Compound & Symmetry & Case & Functional & Remark & Result & lab value \\
\hline
hexagonal SnC & P6$_3$mc, no. 186 & point defect v$_\text{Sn}^{×}$ (site 1 of 2), under +0.8% of biaxial strain in the (0001) plane, 32-atom cell & r2SCAN+D3(BJ) & - & net spin moment of the cell 2.018 μB; largest spin moment on one atom 0.535 μB & - \\
monoclinic Cu$_3$Al$_4$ & C2/m, no. 12 & (100) face, 13.1 Å film & r2SCAN & - & surface energy 1.10 J/m2 & - \\
B27 FeB & - & - & PBE & - & volume 8.0 Å³/atom & volume 8.23 Å³/atom (300 K, diffraction) \\
trigonal MgZn$_3$O$_4$ & P3m1, no. 156 & (11-20) face, 4.9 Å film & PBE+D3(BJ) & doubtful: it includes the strain energy of another functional's geometry & surface energy 1.58 J/m2 & - \\
hexagonal Mo$_3$InTe$_3$ & P6$_3$/m, no. 176 & - & PBE & - & lowest optical phonon at the zone centre (negative if imaginary) 28.44 cm⁻¹ & - \\
orthorhombic HfTiO$_4$ & Pmma, no. 51 & (100) face, 7.8 Å film & PBEsol & - & electron affinity 4.40 eV & - \\
cubic Na$_4$MoWO$_8$ & F-43m, no. 216 & - & PBEsol & - & longitudinal speed of sound in a polycrystal 4.660 km/s; transverse speed of sound in a polycrystal 2.618 km/s; elastic Debye temperature 364.7 K & - \\
orthorhombic NaLiC$_2$ & Imm2, no. 44 & (100) face, 8.1 Å film & PBE & - & calculated smallest direct gap 3.628 eV & - \\
orthorhombic CdZnSiO$_4$ & I2$_1$2$_1$2$_1$, no. 24 & point defect Zn$_\text{Si}^{×}$, 28-atom cell, from the pure elements & MACE-MPA-0 (machine-learned potential) & - & formation energy 7.75 eV & - \\
InGaSe2 & - & sheet & PBEsol & doubtful & ionization potential 6.07 eV & - \\
orthorhombic CrSBr & Pmmn, no. 59 & - & LDA & - & volume 20.7 Å³/atom & - \\
tetragonal HfZrO$_4$ & I4$_1$/a, no. 88 & point defect Ta$_\text{Hf}$, 1 in 4 & PBEsol & doubtful: the moment doesn't fit the electron count, so bands are partly filled on this k-mesh & calculated widest gap near the Fermi level 3.898 eV; calculated gap between filled and empty levels 0.000 eV & - \\
hexagonal Fe$_3$Rh$_3$Si$_2$Ge & P-6, no. 174 & - & SevenNet-l3i5 (machine-learned potential) & - & formation energy -0.45 eV/atom & - \\
C & - & point defect F$_\text{C}$ in a sheet, under +3.2% of biaxial strain in its plane, 1 in 32 & PBEsol & - & net spin moment of the cell 1 μB; largest spin moment on one atom 0.071 μB & - \\
AlIn3Sb2Bi2 & Fmm2 & sheet, 1 layer & PBE+D3(BJ) & - & density of states within about 0.2 eV of the Fermi level 0.368 states/eV per atom & - \\
Hf5TiN6 & P-3m1 & - & PET-OMat-S (machine-learned potential) & - & elastic constant C44 170.0 GPa; Poisson's ratio (Hill average) 0.262 & - \\
hexagonal HgS & P6$_3$mc, no. 186 & (10-10) face, 10.8 Å film & PBEsol & - & electron affinity 5.02 eV & - \\
Cd2SSe & Pmn21 & neutral S-on-Se antisite, 32-atom cell & HSE03 & - & calculated widest gap near the Fermi level 1.762 eV; calculated gap between filled and empty levels 1.762 eV & - \\
tetragonal AgInSe$_2$ & P4/nmm, no. 129 & point defect Hg$_\text{Ag}$, 1 in 8 & PBEsol & - & lattice constant a 3.935 Å; lattice constant c 11.39 Å; mean distance from the doped site to its 6 nearest neighbours 2.874 Å; change in volume per atom 0.834 % & - \\
In2Al2PAs3 & Cm & (010) surface, 10.3 Å film & PET-MAD-S 1.6+D3(BJ) (machine-learned potential) & - & surface energy 0.85 J/m2 & - \\
monoclinic Sn$_3$Si$_4$Ge & Cm, no. 8 & - & PET-MAD-S 1.6 (machine-learned potential) & - & bulk modulus 60 GPa & - \\
cubic KCd$_{13}$ & Fm-3c, no. 226 & point defect Al$_\text{Cd}$ (12-fold site), 1 in 26 & PBEsol & - & lattice constant a 13.60 Å; mean distance from the doped site to its 12 nearest neighbours 2.911 Å; change in volume per atom -1.008 % & - \\
monoclinic AgAl & P2/m, no. 10 & point defect Au$_\text{Ag}$ (next to 10 Ag and 2 Al), 1 in 16 & PBE & - & substitution energy -0.27 eV & - \\
tetragonal Mo$_8$MnCoPt$_2$Ni$_4$ & I4/mmm, no. 139 & - & PET-OMat-S (machine-learned potential) & - & formation energy -0.07 eV/atom & - \\
monoclinic Sb$_4$As$_2$PNF$_2$ & Cm, no. 8 & - & r2SCAN & - & calculated band gap 0.28 eV & - \\
CuO & P42/mmc & (101) surface, 7.7 Å film & PBEsol & - & work function 5.62 eV & CuO (C2/c): work function 5.34 eV (photoelectric threshold of semiconductor, surface possibly not fully clean) \\
monoclinic TaNbAl$_6$ & C2/m, no. 12 & point defect v$_\text{Al}^{×}$ (next to 8 Al, 3 Nb and 1 Ta), 24-atom cell, from the pure elements & PBE & - & formation energy 2.65 eV & - \\
orthorhombic HfWO$_4$ & Pmn2$_1$, no. 31 & (100) face, 9.1 Å film & PBE & - & calculated band gap 0.00 eV & - \\
monoclinic Co$_4$SiGe$_3$ & Cm, no. 8 & (010) face, 7.3 Å film & PBE & - & density of states within about 0.2 eV of the Fermi level 0.830 states/eV per atom & - \\
C15 ScIr$_2$ & - & point defect Ir$_\text{Sc}^{×}$, 24-atom cell, Ir-rich & PET-OMat-S (machine-learned potential) & - & formation energy 1.30 eV & - \\
monoclinic Ag$_3$In & C2/m, no. 12 & - & PBE & - & density of states within about 0.4 eV of the Fermi level 0.285 states/eV per atom & - \\
orthorhombic Ta$_3$CN$_2$ & Ama2, no. 40 & (010) face, 9.0 Å film & PBEsol & - & work function 4.69 eV & - \\